Calculated properties

chalcopyrite-type NaPN2; evGW0 from r2SCAN; least direct gap by evGW0: 7.50 eV
TaO(AsO4) (P4/n); evGW0 from r2SCAN; least direct gap by evGW0: 6.71 eV
SrMg2As2 (P-3m1); evGW0 from r2SCAN; least direct gap by evGW0: 2.81 eV
α-PbO2-type SnO2 (Pbcn); evGW0 from PBE; least direct gap by evGW0: 3.55 eV [experiment: SnO2 (Pbcn): band gap 3.74 eV (film, optical transmission)]
CaMgTi2O6 (R3); evGW0 from r2SCAN; least direct gap by evGW0: 5.90 eV
rhombohedral CsGeBr3 (R3m); evGW0 from PBE; least direct gap by evGW0: 2.15 eV
KYSe2 (R-3m); evGW0 from r2SCAN; least direct gap by evGW0: 4.66 eV
Rb2KH2(BH4) (P3m1); evGW0 from PBE; least direct gap by evGW0: 6.46 eV
K4H3(OH) (Cm); evGW0 from PBE; least direct gap by evGW0: 6.91 eV
CaHfO3 (R3c); evGW0 from r2SCAN; least direct gap by evGW0: 7.42 eV
CsBr2Cl (Pmc2_1); evGW0 from r2SCAN; least direct gap by evGW0: 4.96 eV
BaGaSbO (Pmn2_1); evGW0 from r2SCAN; least direct gap by evGW0: 1.93 eV
Cs2PdSe2 (Immm); evGW0 from r2SCAN; least direct gap by evGW0: 2.78 eV
Ge3SeS2 (Pnma); evGW0 from r2SCAN; least direct gap by evGW0: 1.90 eV
KLiHgS2 (P3m1); evGW0 from r2SCAN; least direct gap by evGW0: 2.23 eV
Ca5P8 (C2/m); evGW0 from r2SCAN; least direct gap by evGW0: 2.34 eV